Computed values

We ran PBEsol on HSE06 bands + SOC on Sc3InN4 (Cmmm) (+1.5% isotropic strain within the (001) plane) and found that its one-third of the trace of the electron mobility tensor at 300 K is 328.8 cm2/V·s, its mean electron mobility in the plane of strain at 300 K is 264.6 cm2/V·s, its electron mobility μ_⊥ (perpendicular to the strained plane, T = 300 K) is 457.1 cm2/V·s, its directionally averaged hole mobility at 300 K is 143.6 cm2/V·s, its mean mobility of holes parallel to the strained plane at 300 K is 89.07 cm2/V·s and its hole mobility μ_h normal to the plane of strain at 300 K is 252.5 cm2/V·s. When NaAgO (Cmme) is calculated with PBEsol on HSE06 bands + SOC, the one-third of the trace of the electron mobility tensor at 300 K is 39.77 cm2/V·s and the directionally averaged hole mobility at 300 K is 52.66 cm2/V·s. When GaBNP (P3m1) (under an applied pressure of 6 GPa) is calculated with PBEsol on HSE06 bands + SOC, the one-third of the trace of the electron mobility tensor at 300 K is 1095 cm2/V·s, the μ_n (⊥ c, T = 300 K) is 947.9 cm2/V·s, the c-axis electron mobility at 300 K is 1388 cm2/V·s, the directionally averaged hole mobility at 300 K is 233.5 cm2/V·s, the hole drift mobility μ_p (⊥ c, T = 300 K) is 304.8 cm2/V·s and the μ_h,c (300 K) is 90.83 cm2/V·s. When Zn2SSe (R3m) is calculated with PBEsol on HSE06 bands + SOC, the one-third of the trace of the electron mobility tensor at 300 K is 508.4 cm2/V·s, the μ_n (⊥ c, T = 300 K) is 508.9 cm2/V·s, the c-axis electron mobility at 300 K is 507.3 cm2/V·s, the mean electron mobility in the plane of strain at 300 K is 508.9 cm2/V·s, the electron mobility μ_⊥ (perpendicular to the strained plane, T = 300 K) is 507.3 cm2/V·s and the directionally averaged hole mobility at 300 K is 80.77 cm2/V·s. When GeSi3 (R3m) is calculated with PBEsol on HSE06 bands + SOC, the one-third of the trace of the electron mobility tensor at 300 K is 1166 cm2/V·s, the μ_n (⊥ c, T = 300 K) is 1166 cm2/V·s, the c-axis electron mobility at 300 K is 1166 cm2/V·s, the mean electron mobility in the plane of strain at 300 K is 1166 cm2/V·s, the electron mobility μ_⊥ (perpendicular to the strained plane, T = 300 K) is 1166 cm2/V·s and the directionally averaged hole mobility at 300 K is 1038 cm2/V·s. When BaMg2PAs (P3m1) is calculated with PBEsol on HSE06 bands + SOC, the one-third of the trace of the electron mobility tensor at 300 K is 77.02 cm2/V·s, the μ_n (⊥ c, T = 300 K) is 98.78 cm2/V·s, the c-axis electron mobility at 300 K is 33.51 cm2/V·s, the directionally averaged hole mobility at 300 K is 58.90 cm2/V·s, the hole drift mobility μ_p (⊥ c, T = 300 K) is 69.69 cm2/V·s and the μ_h,c (300 K) is 37.31 cm2/V·s. We ran PBEsol on HSE06 bands + SOC on Pb2SrS3 (P-3m1) and found that its one-third of the trace of the electron mobility tensor at 300 K is 119.5 cm2/V·s, its μ_n (⊥ c, T = 300 K) is 140.3 cm2/V·s, its c-axis electron mobility at 300 K is 77.97 cm2/V·s, its directionally averaged hole mobility at 300 K is 98.14 cm2/V·s, its hole drift mobility μ_p (⊥ c, T = 300 K) is 104.7 cm2/V·s and its μ_h,c (300 K) is 85.03 cm2/V·s. We ran PBEsol on HSE06 bands + SOC on YN (P63/mmc) (+4.5% shear strain between [1-100] and [11-20]) and found that its one-third of the trace of the electron mobility tensor at 300 K is 160.3 cm2/V·s and its directionally averaged hole mobility at 300 K is 136.9 cm2/V·s. Experimentally, YN (Fm-3m) has an electron mobility of 10.4 cm²/(V s) (film, 7.7e+19 carriers per cm³, 298 K, Hall mobility). We ran PBEsol on HSE06 bands + SOC on GaAlP2 (R3m) (under an applied pressure of 3 GPa) and found that its one-third of the trace of the electron mobility tensor at 300 K is 359.0 cm2/V·s, its μ_n (⊥ c, T = 300 K) is 336.1 cm2/V·s, its c-axis electron mobility at 300 K is 404.8 cm2/V·s, its directionally averaged hole mobility at 300 K is 166.6 cm2/V·s, its hole drift mobility μ_p (⊥ c, T = 300 K) is 182.2 cm2/V·s and its μ_h,c (300 K) is 135.4 cm2/V·s. When GaS (R-3m) is calculated with PBEsol on HSE06 bands + SOC, the one-third of the trace of the electron mobility tensor at 300 K is 76.61 cm2/V·s, the μ_n (⊥ c, T = 300 K) is 67.31 cm2/V·s, the c-axis electron mobility at 300 K is 95.21 cm2/V·s, the directionally averaged hole mobility at 300 K is 66.13 cm2/V·s, the hole drift mobility μ_p (⊥ c, T = 300 K) is 20.47 cm2/V·s and the μ_h,c (300 K) is 157.4 cm2/V·s. When GaS (P63/mmc) is measured, the electron mobility is 12 cm²/(V s) (Hall mobility), the electron mobility is 25 cm²/(V s) (single crystal, 298 K, Hall mobility, n-type, under illumination, photo-Hall effect), the hole mobility is 80 cm²/(V s) (295 K) and the hole mobility is 80 cm²/(V s). When MgZn2O3 (I-4m2) (+2% biaxial strain in the (001) plane) is calculated with PBEsol on HSE06 bands + SOC, the one-third of the trace of the electron mobility tensor at 300 K is 246.5 cm2/V·s, the mean electron mobility in the plane of strain at 300 K is 249.9 cm2/V·s and the electron mobility μ_⊥ (perpendicular to the strained plane, T = 300 K) is 239.8 cm2/V·s. When MgGeN2 (R3m) is calculated with PBEsol on HSE06 bands + SOC, the one-third of the trace of the electron mobility tensor at 300 K is 901.4 cm2/V·s, the μ_n (⊥ c, T = 300 K) is 1000 cm2/V·s, the c-axis electron mobility at 300 K is 703.2 cm2/V·s, the mean electron mobility in the plane of strain at 300 K is 851.8 cm2/V·s and the electron mobility μ_⊥ (perpendicular to the strained plane, T = 300 K) is 1000 cm2/V·s. We ran PBEsol on HSE06 bands + SOC on Mg3ZnO4 (P3m1) and found that its one-third of the trace of the electron mobility tensor at 300 K is 187.7 cm2/V·s, its μ_n (⊥ c, T = 300 K) is 208.3 cm2/V·s and its c-axis electron mobility at 300 K is 146.5 cm2/V·s. We ran PBEsol on HSE06 bands + SOC on wurtzite CdSe (-1% isotropic strain within the (10-10) plane) and found that its one-third of the trace of the electron mobility tensor at 300 K is 734.6 cm2/V·s, its mean electron mobility in the plane of strain at 300 K is 729.1 cm2/V·s, its electron mobility μ_⊥ (perpendicular to the strained plane, T = 300 K) is 745.5 cm2/V·s, its directionally averaged hole mobility at 300 K is 44.25 cm2/V·s, its mean mobility of holes parallel to the strained plane at 300 K is 50.04 cm2/V·s and its hole mobility μ_h normal to the plane of strain at 300 K is 32.67 cm2/V·s. Experimentally, CdSe (P63mc) has a hole mobility of 75 cm²/(V s) (single crystal, 298 K, drift mobility, semi-insulating, vapour-grown, transient EBC time-of-flight). Experimentally, unstrained CdSe (P63mc) has an electron mobility of 650 cm²/(V s) (295 K). When GaAlN2 (P-4m2) (+0.8% biaxial strain in the (001) plane) is calculated with PBEsol on HSE06 bands + SOC, the one-third of the trace of the electron mobility tensor at 300 K is 1210 cm2/V·s, the mean electron mobility in the plane of strain at 300 K is 1210 cm2/V·s and the electron mobility μ_⊥ (perpendicular to the strained plane, T = 300 K) is 1210 cm2/V·s. When Al0.5Ga0.5N (alloy, P63mc) is measured, the electron mobility is 74 cm²/(V s) (film, 4.4e+18 carriers per cm³, n-type, Si-In co-doped). We ran PBEsol on HSE06 bands + SOC on GaAlAsSb (P3m1) (-2.4% isotropic strain within the (0001) plane) and found that its one-third of the trace of the electron mobility tensor at 300 K is 279.9 cm2/V·s, its mean electron mobility in the plane of strain at 300 K is 245.0 cm2/V·s, its electron mobility μ_⊥ (perpendicular to the strained plane, T = 300 K) is 349.8 cm2/V·s, its directionally averaged hole mobility at 300 K is 1454 cm2/V·s, its mean mobility of holes parallel to the strained plane at 300 K is 2033 cm2/V·s and its hole mobility μ_h normal to the plane of strain at 300 K is 295.7 cm2/V·s.